Calculated properties

KCsMg2As2 [P4mm] by PET-OMAD-S (machine-learned potential) (remark: without LO-TO splitting) -> highest zone-center phonon frequency 285 cm-1
WO2 [Fm-3m], -1% biaxial strain in the (001) plane by HSE06 (remark: without LO-TO splitting) -> highest zone-center phonon frequency 580 cm-1
tetragonal MgAlGaSnAs4 [I-4], external pressure of 3 GPa by PBEsol (remark: without LO-TO splitting) -> highest zone-center phonon frequency 348 cm-1
trigonal PbSi4C4Sn [P3m1], in the unit cell of GeSi4C4Sn by PBEsol (remark: without LO-TO splitting) -> highest zone-center phonon frequency 915 cm-1
NiAs-type AlAs [P6_3/mmc], uniaxial [0001] strain of +1% by HSE06 (remark: without LO-TO splitting) -> highest zone-center phonon frequency 401 cm-1; vs experimental value: unstrained AlAs (zinc blende, F-43m): highest zone-centre phonon = 363 cm⁻¹ (Raman)
tetragonal EuTi2Ir2 intermetallic [I4/mmm], in the unit cell of CaTi2Ir2 by HSE06 (remark: without LO-TO splitting) -> highest zone-center phonon frequency 295 cm-1
3R β-CuCNS [R3m] by r2SCAN (remark: without LO-TO splitting) -> highest zone-center phonon frequency 2230 cm-1; vs experimental value: highest zone-centre phonon = 2173 cm⁻¹ (3-layer polytype, powder, Raman)
tetragonal rubidium gold hydride Rb2AuH5 [I4mm], +3.6% biaxial strain parallel to (001) by HISS+SOC (remark: without LO-TO splitting) -> highest zone-center phonon frequency 2147 cm-1
NbRh [P4/mmm], +0.8% biaxial strain in the (100) plane by r2SCAN (remark: without LO-TO splitting) -> highest zone-center phonon frequency 213 cm-1
BaScLiSSe2 [Cmcm], +2% biaxial strain in the (100) plane by PBEsol (remark: without LO-TO splitting) -> highest zone-center phonon frequency 442 cm-1
CoNiW2As4 [P-3m1] by HSE06 (remark: without LO-TO splitting) -> highest zone-center phonon frequency 292 cm-1
cubic Ti3Cu intermetallic [Pm-3n] by EAM (force field) (remark: without LO-TO splitting) -> highest zone-center phonon frequency 439 cm-1
3C-SiC [F-43m], +1% biaxial strain parallel to (111) by CAM-B3LYP (remark: without LO-TO splitting) -> highest zone-center phonon frequency 814 cm-1; vs experimental value: unstrained SiC (3C (zinc blende), F-43m): highest zone-centre phonon = 797.5 cm⁻¹ (292 K, FTIR reflectance)
rhombohedral rubidium aluminum selenide RbAlSe2 [R-3m] by BEEF-vdW (remark: without LO-TO splitting) -> highest zone-center phonon frequency 336 cm-1
BaSi2 [P4332], +2.4% biaxial strain in the (001) plane, other dimensions held by PET-OMat-S (machine-learned potential) (remark: without LO-TO splitting) -> highest zone-center phonon frequency 305 cm-1; vs experimental value: BaSi2 (orthorhombic, Pnma): highest zone-centre phonon = 486 cm⁻¹ (film, Raman microscopy)
trigonal MgBePH [P3m1] by MACE-MPA-0 (machine-learned potential) (remark: without LO-TO splitting) -> highest zone-center phonon frequency 1411 cm-1
orthorhombic cadmium tin sulfide CdSnS2 [Amm2] by LDA (remark: without LO-TO splitting) -> highest zone-center phonon frequency 215 cm-1
cubic zirconium tin oxide Zr3SnO [Pm-3m] by HISS (remark: without LO-TO splitting) -> highest zone-center phonon frequency 474 cm-1
monoclinic GePbCSn [Cc], external pressure of 5 GPa by PET-OMAD-S (machine-learned potential) (remark: without LO-TO splitting) -> highest zone-center phonon frequency 589 cm-1
tetragonal Sr2FeO2F2 [I4/mmm], uniaxial [110] strain of -1.2% by HSE06 (remark: without LO-TO splitting) -> highest zone-center phonon frequency 505 cm-1
monoclinic CsKScBiS4 [P2/m] by r2SCAN (remark: without LO-TO splitting) -> highest zone-center phonon frequency 280 cm-1
wurtzite CdSe, +1% biaxial strain parallel to (10-10) by HSE06 (remark: without LO-TO splitting) -> highest zone-center phonon frequency 179 cm-1
tetragonal HfPt2Cu intermetallic [I4/mmm] by SevenNet-0 (machine-learned potential) (remark: without LO-TO splitting) -> highest zone-center phonon frequency 143 cm-1
hexagonal Hf2TiMnAl3 intermetallic [P6mm], uniaxial ε_[11-20] = +2%, ε_⊥ = 0 by r2SCAN (remark: doubtful; without LO-TO splitting) -> highest zone-center phonon frequency 456 cm-1
NbO2F [Cc] by PET-OMat-S+D3(BJ) (machine-learned potential) (remark: without LO-TO splitting) -> highest zone-center phonon frequency 961 cm-1
c-BN by AM05 (remark: without LO-TO splitting) -> highest zone-center phonon frequency 1052 cm-1; vs experimental value: highest zone-centre phonon = 1054 cm⁻¹
rhombohedral calcium barium bromide CaBa2Br6 [R-3m] by rVV10 (remark: without LO-TO splitting) -> highest zone-center phonon frequency 168 cm-1
tetragonal TiPd2Sn intermetallic [I4/mmm] by r2SCAN (remark: without LO-TO splitting) -> highest zone-center phonon frequency 202 cm-1
orthorhombic Cs2HgClBr3 [Immm], -1% biaxial strain parallel to (100) by PBEsol (remark: without LO-TO splitting) -> highest zone-center phonon frequency 179 cm-1
tetragonal hafnium gallium antimonide Hf2GaSb3 [P-4m2], external pressure of 1.5 GPa by PET-MAD-S 1.6 (machine-learned potential) (remark: without LO-TO splitting) -> highest zone-center phonon frequency 190 cm-1
cubic barium oxide Ba4O3 [P-43m], +2.4% biaxial strain parallel to (111) by PBEsol (remark: without LO-TO splitting) -> highest zone-center phonon frequency 326 cm-1
cubic TiFeNiAl intermetallic [F-43m], +4.5% biaxial strain parallel to (001) by PBEsol (remark: without LO-TO splitting) -> highest zone-center phonon frequency 373 cm-1